First-principles data

The (100) facet of DyPt3Si2 [C2/m] was studied in r2SCAN meta-GGA, where its surface energy γ equals 1.52 J/m^2.

α-NiMoO4 [C2/m] was studied in r²SCAN+U+rVV10 (remark: the magnetic order is undecided), where its largest site-resolved magnetic moment equals 1.69 μ_B, its magnetisation μ_0M equals 0.32 T and its min(E_non-FM) − E_FM equals 0.0 meV per magnetic atom. When it is measured, the ordered moment is 1.45 μB (for Ni, 1.5 K, neutron powder diffraction).

Pt5Hg3 [P4/mmm] was studied in r2SCAN meta-GGA, where its atomic volume equals 17.0 A^3/atom.

Zr4C2PCl2 [P63/mmc] was studied in r2SCAN meta-GGA, where its magnetization M equals 0.00 Bohr magnetons per atom.

Within r2SCAN meta-GGA, Li2CdSiO4 [Pmn21] is found to have a calculated band gap E_g of 3.48 eV.

Within r²SCAN+rVV10, CaY14HfON15 [Imm2] is found to have a formation energy from the elements of -2.11 eV/atom.

Within r²SCAN+rVV10, PbBiO2(IO3) [Aem2] is found to have a magnetization M of 0.00 Bohr magnetons per atom.

barium nickel trioxide (BaNiO3) [R32] was studied in r²SCAN+U, where its atomic volume equals 12.9 A^3/atom. When BaNiO3 (P63mc) is measured, the volume is 13.20 Å³/atom (diffraction).

Within r²SCAN+rVV10, the (02-21) surface of InNbO3 [R3m] is found to have a surface energy γ of 0.58 J/m^2.

Within HSE06+D3, B3As2P [Cc] is found to have a formation energy from the elements of -0.27 eV/atom.

CaHf7S12 [C2/m] was studied in r2SCAN meta-GGA, where its shear modulus of elasticity equals 43 GPa and its Young modulus equals 105 GPa.

Within r2SCAN meta-GGA, WCoSi [Pnma] is found to have a shear modulus of elasticity of 134 GPa and a Young modulus of 346 GPa.